Within r²SCAN, Sr2NiAg (P63/mmc, hexagonal) (on the lattice of Sr2NiCu) is found to have an elastic constant C33 of 48.40 GPa, an elastic constant C44 of 4.47 GPa, a Poisson's ratio (Hill average) of 0.387, a longitudinal speed of sound in a polycrystal of 3.318 km/s, a transverse speed of sound in a polycrystal of 1.424 km/s and an elastic Debye temperature of 154.2 K.
Within r²SCAN, NbAu6Zn (P4/mmm, tetragonal) is found to have a formation energy of -0.02 eV per atom.
In2Al2Ga2Te5Se (Cm, monoclinic) (+4.5% uniaxial strain along [010], other dimensions held) was studied in MACE-MPA-0+D3(BJ) (machine-learned potential), where its energy relative to the unstrained cell equals 11.54 meV/atom and its uniaxial stress, positive in tension equals 2.497 GPa.
Sr10N4SeS3 (P1) (-3% biaxial strain in the (010) plane, other dimensions held) was studied in r²SCAN, where its electron effective mass equals 0.33 electron masses.
Within HSE06, Na2AgTlF6 (R3, rhombohedral) (-2% biaxial strain in the (11-20) plane) is found to have a strain normal to the (11-20) plane of 2.062 %.
NaLu2NbO6 (P21/c, monoclinic) was studied in r²SCAN (remark: doubtful: it includes the strain energy of another functional's geometry), where its formation energy equals -3.29 eV per atom.
C28H16S2 (P21/c, monoclinic) (at 6 GPa) was studied in r2SCAN+D3(BJ), where its longest distance from S to its first shell of neighbours equals 1.731 Å and its change in volume equals -18.60 %.
ZrNiSi2 (Cmcm, orthorhombic) was studied in r²SCAN, where its density of states within about 0.2 eV of the Fermi level equals 0.198 states/eV per atom, its shear modulus (Hill average) equals 78.62 GPa, its Young's modulus (Hill average) equals 204.2 GPa, its Poisson's ratio (Hill average) equals 0.299, its longitudinal speed of sound in a polycrystal equals 6.822 km/s and its transverse speed of sound in a polycrystal equals 3.654 km/s.
Within BEEF-vdW, BaSeP2O8 (C2/m, monoclinic) (-1.5% biaxial strain in the (001) plane) is found to have an energy relative to the unstrained cell of 3.225 meV/atom and a mean in-plane stress, positive in tension of -2.123 GPa.
Within r²SCAN, Sc2AlBN4 (P-6m2) is found to have a volume of 11.2 Å³ per atom.
rock-salt GaTe (Fm-3m) (+1.5% uniaxial strain along [001], other dimensions held) was studied in OFR2, where its density of states within about 0.2 eV of the Fermi level equals 0.404 states/eV per atom, its mean Fermi velocity equals 11.09 10⁵ m/s, its energy relative to the unstrained cell equals 0.705 meV/atom and its uniaxial stress, positive in tension equals 1.307 GPa.
Within SevenNet-l3i5 (machine-learned potential), Mg4SnSe5 (R-3m, rhombohedral) (+3.38% shear strain between [0001] and [11-20]) is found to have an energy relative to the unstrained cell of 2.529 meV/atom and a shear stress of 1.076 GPa.
ZrNbN (P4/nmm, tetragonal) was studied in PET-OMat-S (machine-learned potential), where its elastic constant C44 equals 89.83 GPa, its Poisson's ratio (Hill average) equals 0.295, its longitudinal speed of sound in a polycrystal equals 6.521 km/s, its transverse speed of sound in a polycrystal equals 3.514 km/s and its elastic Debye temperature equals 477.9 K.
Ti2O3 (Ia-3, cubic) was studied in r²SCAN, where its elastic constant C44 equals 61.42 GPa, its largest spin moment on one atom equals 0.750 μB, its Poisson's ratio (Hill average) equals 0.359, its longitudinal speed of sound in a polycrystal equals 8.025 km/s, its transverse speed of sound in a polycrystal equals 3.768 km/s and its elastic Debye temperature equals 572.9 K. Experiment gives Ti2O3 (corundum, R-3c) a Debye temperature of 674 K (calorimetric). Experiment gives Ti2O3 (α-Al2O3 type, R-3c) a Poisson's ratio of 0.302 (296 K, Hill average of single-crystal constants, ultrasonic pulse), a longitudinal speed of sound of 8.523 km/s (300 K, Hill average of single-crystal constants, ultrasonic pulse) and a transverse speed of sound of 4.543 km/s (296 K, Hill average of single-crystal constants, ultrasonic pulse).
CsK5As2 (P3m1, trigonal) was studied in SCAN+rVV10 (remark: doubtful), where its hole mass (harmonic mean over directions) equals 1.912 m_e.
Within GGA-PBEsol, TcPt3O6 (Cmmm, orthorhombic) is found to have a volume of 11.2 Å³ per atom.
CsRbNaAs (P63mc, hexagonal) was studied in GGA-PBEsol (remark: doubtful: the gap is so narrow that the bands may be inverted), where its hole mass (harmonic mean over directions) equals 2.820 m_e.
Within LDA, KLiNb2O6 (R3, rhombohedral) is found to have a volume of 14.1 Å³ per atom.
RbUO3Cl (P21/m) was studied in r²SCAN, where its lattice constant a equals 7.402 Å, its lattice constant b equals 4.121 Å, its lattice constant c equals 8.634 Å, its density equals 5.303 g/cm³, its mean distance to the nearest neighbour equals 2.247 Å and its β of the conventional cell equals 104.6 °. In the lab, it shows a = 7.36, b = 4.113, c = 8.556 Å (single crystal, 296 K, single-crystal X-ray diffraction, on the paper's own axes).
Within HSE06, Pb3SnS4 (C2/c) is found to have a calculated band gap of 0.54 eV.
Within optB88-vdW, SnSeTe (P3m1, trigonal) is found to have a volume of 29.5 Å³ per atom.
Within GGA-PBEsol, CsInTlBi (R3m, rhombohedral) is found to have a volume of 39.3 Å³ per atom.
Within GGA-PBEsol, Co3PtNi4 (P4/mmm, tetragonal) is found to have a volume of 11.1 Å³ per atom.
CaIrInSn (Cmc21, orthorhombic) (at 2 GPa) was studied in optB88-vdW, where its calculated band gap equals 0.00 eV.